Calculated properties

## chalcopyrite zinc tin antimonide, (001) in-plane biaxial strain of +2.4%
hybrid DFT (HSE06) results
volume: 32.4 Å³/atom

## Al₄NiCo₅Mo₂ (No. 139)
SevenNet-l3i5 (machine-learned potential) results
volume: 12.4 Å³/atom

## Ga₂Ag₂GeO₆ (No. 12)
HISS results
volume: 12.5 Å³/atom

## RuLaBa₂O₆ (No. 148), (0001) in-plane biaxial strain of -0.75%
hybrid DFT (HSE06) results
remark: not the ground state
volume: 15.4 Å³/atom
expt.: unstrained RuLaBa2O6 (P-1): volume 15.59 Å³/atom (diffraction)

## NiNb₂ (No. 140)
hybrid DFT (HSE06) results
volume: 15.4 Å³/atom

## GaIr₂Ti (No. 123)
DFT (r2SCAN) results
volume: 14.4 Å³/atom

## MgNi2Cu3 (P6/mmm)
DFT (r2SCAN) results
volume: 13.0 Å³/atom

## dihafnium sulfide (No. 194), (0001) in-plane biaxial strain of -0.75%
hybrid DFT (HSE06) results
volume: 19.2 Å³/atom

## AuK₃CsCl₃ (No. 221)
SCAN+rVV10 results
volume: 35.1 Å³/atom

## cubic perovskite caesium calcium bromide
r2SCAN+D3(BJ) results
volume: 36.6 Å³/atom

## α-Bi₂SeO₅, (100) in-plane biaxial strain of +1.6%
r2SCAN+D3(BJ) results
volume: 16.1 Å³/atom
expt.: unstrained Bi2SeO5 (Aem2): volume 15.91 Å³/atom (293 K, diffraction)

## InGaAsSb (P4mm), +1.5% biaxial strain in the (001) plane
DFT (r2SCAN) results
volume: 26.5 Å³/atom